## BVO4 (I-4, no. 82), +0.8% [110] uniaxial strain
PBEsol results
effective mass of electrons: 2.58 m_e

## Fe9PtPd2 (Cmmm, no. 65), under +1.8% shear between [100] and [010]
EAM (force field) results
energy difference ΔE with respect to the unstrained lattice: 0.232 meV atom⁻¹
τ_shear: 0.331 GPa

## rutile HfO2 (P4_2/mnm, no. 136)
WC results
remark: without LO-TO splitting
highest phonon wavenumber at q = 0 (without LO–TO splitting): 804 cm^-1
lab value: HfO2 (P21/c): highest zone-centre phonon 773 cm⁻¹ (Raman scattering)

## GaTaC2 (P6_3mc, no. 186)
PBE results
remark: without LO-TO splitting
highest phonon wavenumber at q = 0 (without LO–TO splitting): 823 cm^-1

## Sn5Si (P-3m1, no. 164)
r2SCAN results
elastic modulus C44: 24.21 GPa
VRH Poisson's ratio: 0.251
HV (empirical estimate): 4.293 GPa
polycrystalline longitudinal sound velocity: 4.026 km s⁻¹
aggregate shear-wave velocity VS: 2.321 km s⁻¹
θD^el: 240.2 K

## Sr2TiRuO6 (I4/m), +1.6% biaxial strain in the (001) plane
HSE06 results
max. atomic spin moment ms: 1.513 Bohr magnetons

## RuRhCo2 (C2/m), +1% biaxial strain in the (100) plane
PBE results
density of states N(E) averaged over approximately EF ± 0.2 eV: 1.557 states/eV per atom
mean Fermi velocity ⟨vF⟩: 2.908 10⁵ m/s
spin polarisation in the vicinity of the Fermi level: -14.92 %
max. atomic spin moment ms: 1.431 Bohr magnetons
energy difference ΔE with respect to the unstrained lattice: 3.690 meV atom⁻¹
average in-plane stress (σxx + σyy)/2 (tensile > 0): 4.829 GPa

## S (Pm-3m, no. 221), +1.5% [111] uniaxial strain
vdW-DF-C09 results
remark: doubtful: the k-mesh, or the interpolation on it, may be too coarse
energy difference ΔE with respect to the unstrained lattice: -0.496 meV atom⁻¹
uniaxial stress (+ tensile, − compressive): 0.080 GPa